compound & symmetry & theory & result & measured \\
\hline
Pu3Ru2Ag & P4/mmm & DFT-PBE & largest local moment 5.42 μ_B; saturation magnetic polarisation J$_s$ 0.81 T; modulus of the electron spin polarization P(E$_F$) 60 %; magnetic energy difference ΔE = E$_{other}$ − E$_{FM}$ (lowest-energy other order) -2 meV per magnetic atom & - \\
V2AlB2 & Cmmm & DFT (r2SCAN) & largest local moment 0.87 μ_B; saturation magnetic polarisation J$_s$ 0.50 T; modulus of the electron spin polarization P(E$_F$) 28 %; magnetic energy difference ΔE = E$_{other}$ − E$_{FM}$ (lowest-energy other order) 59.5 meV per magnetic atom & - \\
vanadium difluoride (VF$_2$) & P312 & r2SCAN+rVV10 & largest local moment 2.23 μ_B; saturation magnetic polarisation J$_s$ 0.31 T; magnetic energy difference ΔE = E$_{other}$ − E$_{FM}$ (lowest-energy other order) -249 meV per magnetic atom & - \\
calcium manganate (CaMnO$_3$) & R$\bar{3}$c & DFT (r2SCAN) & largest local moment 2.40 μ_B; saturation magnetic polarisation J$_s$ 0.00 T; magnetic energy difference ΔE = E$_{other}$ − E$_{FM}$ (lowest-energy other order) -54 meV per magnetic atom & CaMnO3 (Pnma): ordered moment = 2.6 μB (for Mn) \\
Sr$_2$FeAuO$_6$ & C2/m & r2SCAN+U & largest local moment 3.82 μ_B; saturation magnetic polarisation J$_s$ 0.00 T; magnetic energy difference ΔE = E$_{other}$ − E$_{FM}$ (lowest-energy other order) -121.8 meV per magnetic atom & - \\
Ni(OH)$_3$·H$_2$O & Pc & DFT (r2SCAN) & largest local moment 0.91 μ_B; saturation magnetic polarisation J$_s$ 0.18 T; magnetic energy difference ΔE = E$_{other}$ − E$_{FM}$ (lowest-energy other order) 1 meV per magnetic atom & - \\
MnCr$_3$S$_5$Br & Cm & DFT (r2SCAN) & largest local moment 4.21 μ_B; saturation magnetic polarisation J$_s$ 0.49 T; magnetic energy difference ΔE = E$_{other}$ − E$_{FM}$ (lowest-energy other order) -8 meV per magnetic atom & - \\
Zr$_2$CuHg & Fm$\bar{3}$m & DFT (r2SCAN) & largest local moment 0.32 μ_B; saturation magnetic polarisation J$_s$ 0.16 T; modulus of the electron spin polarization P(E$_F$) 66 %; magnetic energy difference ΔE = E$_{other}$ − E$_{FM}$ (lowest-energy other order) 5 meV per magnetic atom & - \\